Computed values

Task: estimate the LDA result for ordered InP0.5As0.5 in P-4m2 (+2.25% uniaxial strain along [001]) (remark: without LO-TO splitting).
Answer: ω_max(Γ) 301 cm⁻¹

Q: What does GGA-PBE give for a 2D sheet of gallium(III) nitride (remark: without LO-TO splitting)?
A: The ω_max(Γ) is 706 cm⁻¹.

In experiments on CdS (F-43m), the highest zone-centre phonon is 246 cm⁻¹ (film, 4.1 nm, 100 K, in situ resonant Raman).
Q: What does GGA-PBE give for rock-salt cadmium(II) sulfide in Fm-3m (remark: without LO-TO splitting)?
A: The ω_max(Γ) is 121 cm⁻¹.

Q: What does GGA-PBE give for NaTlF4 in R-3m (remark: without LO-TO splitting)?
A: The ω_max(Γ) is 415 cm⁻¹.

Experiment gives unstrained MgO (rocksalt, Fm-3m) a highest zone-centre phonon of 396 cm⁻¹ (single crystal, 300 K, infrared spectroscopic ellipsometry).
Q: What does GGA-PBEsol give for magnesia in Fm-3m (+1.5% biaxial strain in the (111) plane) (remark: without LO-TO splitting)?
A: The ω_max(Γ) is 371 cm⁻¹.

Task: estimate the GGA-PBE result for RuAl2 in I4/mmm (-1% biaxial strain in the (001) plane) (remark: without LO-TO splitting).
Answer: ω_max(Γ) 441 cm⁻¹

Task: estimate the r²SCAN result for CoTi in Pm-3m (remark: without LO-TO splitting).
Answer: ω_max(Γ) 243 cm⁻¹

Q: What does GGA-PBEsol give for a sheet of YLuCl6 (+0.75% biaxial strain in its plane) (remark: without LO-TO splitting)?
A: The ω_max(Γ) is 291 cm⁻¹.

Task: estimate the r²SCAN result for CuAlTi2O6 in R3 (+2.4% biaxial strain in the (0001) plane, other dimensions held) (remark: without LO-TO splitting).
Answer: ω_max(Γ) 683 cm⁻¹

Q: What does PET-OMat-S (machine-learned potential) give for Al3PAsSb in P3m1 (remark: without LO-TO splitting)?
A: The ω_max(Γ) is 409 cm⁻¹.

Q: What does PET-OMat-S (machine-learned potential) give for ordered Si1.5Ge0.5C in P6_3mc (remark: without LO-TO splitting)?
A: The ω_max(Γ) is 836 cm⁻¹.

Q: What does Stillinger-Weber (force field) give for ordered ZnS0.8Se0.2 in R3m (remark: without LO-TO splitting)?
A: The ω_max(Γ) is 467 cm⁻¹.

Task: estimate the GGA-PBE result for Ga2BAs3 in Imm2 (-3% biaxial strain in the (010) plane) (remark: without LO-TO splitting).
Answer: ω_max(Γ) 596 cm⁻¹

Q: What does GGA-PBE give for silver aluminium telluride in R-3m (on the lattice of AuAlTe2) (remark: without LO-TO splitting)?
A: The ω_max(Γ) is 264 cm⁻¹.

Q: What does r²SCAN give for HgBa2CuO4 in P4/mmm (+3% biaxial strain in the (001) plane) (remark: without LO-TO splitting)?
A: The ω_max(Γ) is 615 cm⁻¹.

Q: What does GGA-PBEsol give for beta-NiGa (remark: without LO-TO splitting)?
A: The ω_max(Γ) is 214 cm⁻¹.